DFT results

Formula  Symmetry  System  expt.  Theory  Remark  Result
VCo₅Al₂  R-3m  -  -  HISS  doubtful: the run may have ended in a false, metastable or unconverged electronic or spin state  mean atomic volume 13.4 Å3/atom
Hf3Zr2N5  C2/m  -  -  PET-OMAD-S (machine-learned potential)  -  mean atomic volume 11.5 Å3/atom
ZrRuCoMg  F-43m  on the lattice of ZrRuCoAl  -  AM05  -  density of states within about 0.2 eV of the Fermi energy 0.744 states/eV per atom; mean Fermi speed 3.755 10⁵ m/s; max. atomic spin moment ms 0.000 μ_B
ordered Hf₀.₅Zr₀.₅SiC₂  P3m1  -  -  PBEsol  -  threshold energy for strong absorption (10 per micrometer) 0.940 eV; reflectivity at 589 nm 31.88 %; index of refraction n for 589 nm light 3.415; imaginary refractive index (589 nm) 0.748; index of refraction n for 193 nm light 2.270; imaginary refractive index (193 nm) 2.458
YPtP  P-6m2  -  -  TM  -  enthalpy of formation -1.36 eV/atom
Sr₂Cu₂O₅  Pbam  +1.2% uniaxial strain along [100]  -  PBEsol  -  density of states within about 0.4 eV of the Fermi energy 0.558 states/eV per atom; E_strained − E_unstrained 0.715 meV per atom; axial stress under uniaxial loading (tensile positive) 1.577 GPa
Ta₂WGe₂  P4/mbm  -  -  r2SCAN+SOC  -  mean atomic volume 16.0 Å3/atom
C8H10N2O6  P1  +2.4% uniaxial strain along [100]  C8H10N2O6 (P1): a = 4.918, b = 5.49, c = 9.532 Å (293 K, X-ray diffraction, on the paper's own axes)  r2SCAN+D3(BJ)  -  unit cell dimension a 4.946 Å; b-axis length 5.262 Å; lattice parameter c 9.392 Å; mass per unit volume 1.630 g cm⁻³; average nearest-neighbor distance 1.101 Å; minimum first-shell distance around H 0.978 Å
WMn₂B₄  Immm  +4.5% biaxial strain in the (010) plane, other dimensions held  -  PBEsol  -  magnetic moment 0.51 μB per atom
FeNi3S4  P-43m  +1% biaxial strain in the (001) plane  -  LDA  -  calculated energy gap 0.00 eV
NaIn₃As₂Se₂  P-4m2  -  -  r2SCAN  -  directional harmonic mean hole mass ⟨1/mh*⟩⁻¹ 0.244 m₀
neon  Im-3m  at 1.5 GPa  Ne (Fm-3m) at ambient pressure: band gap 21.48 eV  TPSSh  -  calculated energy gap 14.28 eV
Ti3Ni2In3  P-62m  -  -  PBEsol  -  enthalpy of formation -0.31 eV/atom
α-Ti₃C₂Si  -  -  a = 3.066, c = 17.63 Å (powder X-ray diffraction), density 4.51 g/cm³ (theoretical (fully dense))  r2SCAN  -  unit cell dimension a 3.067 Å; lattice parameter c 17.68 Å; mass per unit volume 4.511 g cm⁻³; average nearest-neighbor distance 2.205 Å; minimum first-shell distance around C 2.087 Å; distance from carbon to the furthest atom in its first coordination sphere 2.186 Å
GeCl₃  R-3  -  -  rev-vdW-DF2  -  conduction-band effective mass 1.43 m₀
Fe3Co3Pt4  P3m1  -  -  r2SCAN  -  density of states within about 0.2 eV of the Fermi energy 0.790 states/eV per atom; near-EF spin polarization -48.62 %; max. atomic spin moment ms 3.125 μ_B
Ti₃Ag  Pm-3m  -  -  r2SCAN  -  enthalpy of formation 0.12 eV/atom
TaSbRh₆  P4/mmm  -2.4% uniaxial strain along [110]  -  MACE-MPA-0 (machine-learned potential)  -  mean atomic volume 14.9 Å3/atom
ZrSiC₂  P3m1  -  -  r2SCAN  -  mass per unit volume 4.446 g cm⁻³; average nearest-neighbor distance 1.966 Å; unit cell dimension a 3.356 Å; lattice parameter c 27.44 Å; mean distance d_avg of the 4 nearest atoms from the Zr site 2.144 Å
Ti₇In₄  R-3m  +1% uniaxial strain along [0001], other dimensions held  -  BEEF-vdW  -  density of states within about 0.4 eV of the Fermi energy 1.317 states/eV per atom; near-EF spin polarization -6.31 %
C₄Cl₃CoO₄Si  R3  -  -  rVV10  -  lowest zone-centre optic mode frequency (negative when imaginary) 57.93 cm⁻¹
Mn₄Al₃  I4/mmm  -  -  PET-OMat-S (machine-learned potential)  -  bulk modulus 157 GPa
Li₄CdN₂  C2/m  +2.4% biaxial strain in the (0001) plane  -  LDA  -  directional harmonic mean hole mass ⟨1/mh*⟩⁻¹ 1.171 m₀; E_strained − E_unstrained 5.494 meV per atom; average in-plane normal stress (+ tensile, − compressive) 3.316 GPa
W₂GaC  R3m  on the lattice of Nb2GaC  -  PET-OMAD-S (machine-learned potential)  -  bulk modulus 133 GPa